Simulation summary

## cubic SrH₂ (strontium dihydride) (space group Fm3̄m, No. 225), temperature: 300, carriers: holes, doping: 19
r²SCAN's bands with HSE06's correction to the gap (with spin-orbit coupling) results
calculated SOC-corrected band gap: 1.79 eV

## trigonal Tm₂O₂Se (thulium oxide selenide) (space group P3̄m1, No. 164), temperature: 300, carriers: holes, doping: 19
derived from HSE06 and from r²SCAN's bands with HSE06's correction to the gap (with spin-orbit coupling) results
remark: 4f levels left out
calculated SOC-corrected band gap: 2.91 eV

## Ruddlesden-Popper barium orthoplumbate (space group I4/mmm, No. 139), temperature: 300, carriers: electrons, doping: 19
r²SCAN's bands with HSE06's correction to the gap (with spin-orbit coupling) results
calculated SOC-corrected band gap: 2.53 eV
measured: band gap = 1.7 eV (tetragonal, powder)

## zinc blende gallium monoarsenide, temperature: 300, bands: hse06, carriers: electrons, doping: 19
derived from HSE06 and from r²SCAN's bands fitted to HSE06's (with spin-orbit coupling) results
calculated SOC-corrected band gap: 1.20 eV
measured: band gap = 1.43 eV (zincblende)

## Sc2O2S (space group P-3m1), temperature: 300, carriers: holes, doping: 19
r²SCAN's bands with HSE06's correction to the gap (with spin-orbit coupling) results
calculated SOC-corrected band gap: 3.16 eV

## trigonal Li₂HfN₂ (space group P3̄m1, No. 164), temperature: 300, carriers: holes, doping: 19
r²SCAN's bands with HSE06's correction to the gap (with spin-orbit coupling) results
calculated SOC-corrected band gap: 2.92 eV

## rhombohedral KHoS₂ (space group R3̄m, No. 166), temperature: 300, carriers: holes, doping: 19
r²SCAN's bands with HSE06's correction to the gap (with spin-orbit coupling) results
remark: 4f levels left out
calculated SOC-corrected band gap: 3.09 eV

## tetragonal LiCu₂VO₄ (space group I4̄2m, No. 121), temperature: 900, carriers: electrons, doping: 19
r²SCAN's bands with HSE06's correction to the gap (with spin-orbit coupling) results
calculated SOC-corrected band gap: 2.14 eV

## monoclinic SiBrCl (space group P2₁/m, No. 11), temperature: 300, carriers: holes, doping: 19
derived from HSE06 and from r²SCAN's bands with HSE06's correction to the gap (with spin-orbit coupling) results
calculated SOC-corrected band gap: 2.65 eV

## hexagonal NaCuS (space group P6₃/mmc, No. 194), gap: HSE06, wavelength: 589, thickness: 500
HSE06 (with r²SCAN's spin-orbit coupling added) results
calculated SOC-corrected band gap: 1.47 eV
calculated band gap indirectness with SOC (E_dir − Eg): 0.00 eV

## trigonal BiAlTeO₆ (space group P3̄1c, No. 163), temperature: 300, carriers: holes, doping: 19
r²SCAN's bands with HSE06's correction to the gap (with spin-orbit coupling) results
calculated SOC-corrected band gap: 3.40 eV

## rhombohedral CaSnN₂ (space group R3̄m, No. 166), temperature: 300, carriers: holes, doping: 19
r²SCAN's bands with HSE06's correction to the gap (with spin-orbit coupling) results
calculated SOC-corrected band gap: 2.85 eV
measured: band gap = 2.3 eV (UV-vis diffuse reflectance)

## Mg2OsH6 (space group R-3), gap: HSE06, wavelength: 532, thickness: 500
HSE06, changed by as much as spin-orbit coupling changes PBE's results
calculated SOC-corrected band gap: 4.53 eV

## triclinic Pb₄Sn(CO₃)₅ (space group P1, No. 1)
HSE06 results
calculated SOC-corrected band gap: 3.96 eV

## rhombohedral CaHgO₂ (space group R3̄m, No. 166), temperature: 300, bands: hse06, carriers: holes, doping: 19
derived from HSE06 and from r²SCAN's bands fitted to HSE06's (with spin-orbit coupling) results
calculated SOC-corrected band gap: 3.79 eV

## hexagonal MoSeS (molybdenum sulfoselenide) (space group P6₃mc, No. 186), temperature: 300, bands: hse06, carriers: holes, doping: 19
derived from HSE06+D3 and from r²SCAN's bands fitted to HSE06's (with spin-orbit coupling) results
calculated SOC-corrected band gap: 1.16 eV
measured: MoSeS (Janus 1H monolayer, P3m1): optical gap = 1.75 eV (monolayer, 77 K, photoluminescence)